First-principles data

rhombohedral FeTlO3 (R3c) by r2SCAN+U => volume 11.8 Å³/atom; vs experiment: FeTlO3 (Pnma): volume = 11.28 Å³/atom (diffraction)